PET-MAD-S 1.6 (machine-learned potential) predicts that Cs2Rb2HgSb2 [R-3m] has an average volume per atom of 52.6 Å3/atom. AM05 predicts that tetragonal MoSiC2 [P-4m2] has an average volume per atom of 11.6 Å3/atom. PET-OMat-S (machine-learned potential) predicts that Nb3B4 [Immm] (+1.2% uniaxial strain along [100]) has an average volume per atom of 10.7 Å3/atom. In the lab, unstrained Nb3B4 (Immm) shows a volume of 10.97 Å³/atom (diffraction). optPBE-vdW predicts that orthorhombic TaW3Pt2 [Cmmm] has an average volume per atom of 16.3 Å3/atom. HISS gives orthorhombic NiCuSn [Imma] (external pressure of 4.5 GPa) an average volume per atom of 13.9 Å3/atom. HSE06 gives trigonal ordered ScSb0.5As0.25P0.25 [P-3m1] an average volume per atom of 22.4 Å3/atom. PET-OMAD-S+D3(BJ) (machine-learned potential) gives triclinic C10H14O4Pt [P-1] (external pressure of 2 GPa) an average volume per atom of 7.9 Å3/atom. Measurements on C10H14O4Pt (P-1) at ambient pressure find a volume of 9.54 Å³/atom (200 K, diffraction). PBEsol gives tetragonal ordered LaAs0.5Sb0.375P0.125 [I4/mmm] (under uniaxial strain of +4.5% in the [001] direction) an average volume per atom of 31.3 Å3/atom. BEEF-vdW predicts that trigonal Fe5Pb [P-3m1] has an average volume per atom of 14.0 Å3/atom. PBEsol predicts that PtHg4Cu3 [Pmmm] has an average volume per atom of 16.2 Å3/atom. rev-vdW-DF2 gives orthorhombic In2Te [Cmcm] (external pressure of 2 GPa) an average volume per atom of 30.0 Å3/atom. PET-OMat-S (machine-learned potential) predicts that LaRe2B2 [I4/mmm] has an average volume per atom of 17.3 Å3/atom.